## tetragonal BaOs$_{2}$B$_{2}$ [No. 139]
DFT (r2SCAN) results
calculated band gap: 0.00 eV

## monoclinic neodymium tantalate [No. 14]
DFT (r2SCAN) results
volume: 13.9 A^3/atom
observed: NdTaO4 (C2/c): volume 13.06 Å³/atom (diffraction)

## CsDyMgSe3 [Cmcm]
DFT (r2SCAN) results
remark: 4f moments left out
magnetic moment: 0.00 μB/atom

## Pr2Ru3Ge5 [P4/mnc], (001) surface
DFT (r2SCAN) results
surface energy: 1.34 J/m2

## monoclinic Nb$_{29}$N$_{49}$ [No. 8]
DFT (PBEsol) results
K$_{0}$: 199 GPa

## monoclinic strontium selenite [No. 14]
r²SCAN+rVV10 results
K$_{0}$: 55 GPa

## LaRu3RhAs12 [R-3]
DFT (r2SCAN) results
calculated density: 7.68 g/cm^3
cohesive energy E$_{c}$: 4.30 eV per atom

## (031) orthorhombic Cs$_{2}$MgHg$_{2}$S$_{4}$ surface [No. 72]
r²SCAN+rVV10 results
surface energy: 0.33 J/m2

## rhombohedral KBa$_{6}$TaSi$_{6}$F$_{42}$ [No. 148]
DFT (r2SCAN) results
formation energy per atom: -3.78 eV per atom

## orthorhombic UNbB$_{2}$ [No. 63], spin polarization neglected
DFT (r2SCAN) results
calculated density: 10.82 g/cm^3
cohesive energy E$_{c}$: 6.35 eV per atom
total DOS at the Fermi energy: 1.633 per eV per atom

## hexagonal Ir$_{2}$SnB [No. 189]
DFT (r2SCAN) results
calculated density: 14.21 g/cm^3
decomposition energy (negative if stable): 48 meV/atom
cohesive energy E$_{c}$: 6.14 eV per atom
total DOS at the Fermi energy: 0.24 per eV per atom

## Ag1 As1 Li2 Sr2 Te2 [P6₃/mmc, No. 194]
DFT (r2SCAN) results
ε$_{∞}$ (r2SCAN): 7.49